Calculated properties

Formula; Symmetry; Case; Theory; Result; experiment
HfCoPdSn; F-43m; -; r2SCAN+rVV10; calculated electronic band gap 0.00 eV; -
hexagonal Sc₂HfN; P6₃/mmc; -; r²SCAN; magnetic moment 0.00 Bohr magnetons per atom; -
orthorhombic SrB₄O₇; Pmn2₁; -; HSE; calculated electronic band gap 9.18 eV; optical gap = 10.33 eV (orthorhombic Pmn21, optical absorption edge)
rhombohedral CaCu₃GeTc₃O₁₂; R3̄; -; r2SCAN+U; magnetic moment 0.00 Bohr magnetons per atom; -
orthorhombic TiMoMnRu₃Ga₂; Cmme; double counting: fixed, bands: pbesol, kelvin: 600; PBEsol+DMFT at 600 K with a fixed double counting; share of the density of states projected onto magnetic ions at the poorer gap edge in dynamical mean-field theory (0 if there is no gap or a wide band sets it) 0.00 %; -
rhombohedral BiNi₂TiO₆; R3̄; -; r2SCAN+U+rVV10; "density 6.93 g/cm³; signed distance to the hull of all other phases (positive above) 34 meV per atom"; -
monoclinic Mn₂₂RuB₆; Cm; -; r²SCAN; magnetic moment 0.28 Bohr magnetons per atom; -
orthorhombic Co₃B₂; Pmmn; -; r²SCAN; volume per atom 8.3 Å3/atom; -
hexagonal Fe₃Sb₂; P6₃/mmc; -; r2SCAN+rVV10; formation energy 0.06 eV per atom; -
orthorhombic PdHf₂O₆; Pbcn; -; r²SCAN; calculated Eg (direct) 1.34 eV; -
monoclinic Sc₃AlCrN₅; P2/c; -; r²SCAN; "largest atomic magnetic moment 2.33 μB; μ_0M_s 0.00 T; E(lowest non-FM order) − E(FM) -94 meV per magnetic atom"; -
orthorhombic MnFe₂O₄; Cmcm; -; r2SCAN+U; "G-modulus 75 GPa; Young's modulus (Y) 198 GPa"; -
Bi2SnO6; Pna21; -; r²SCAN; "G-modulus 62 GPa; Young's modulus (Y) 158 GPa"; -
Li3As; P63/mmc; -; SCAN; magnetic moment 0.00 Bohr magnetons per atom; -
tetragonal CrAg; P4/nmm; -; r²SCAN; "density 8.70 g/cm³; signed distance to the hull of all other phases (positive above) 26 meV per atom; atomization energy per atom 3.15 eV per atom; DOS at EF 0.21 per eV per atom"; -
tetragonal FePd₂Au; I4/mmm; -; r²SCAN; calculated electronic band gap 0.00 eV; -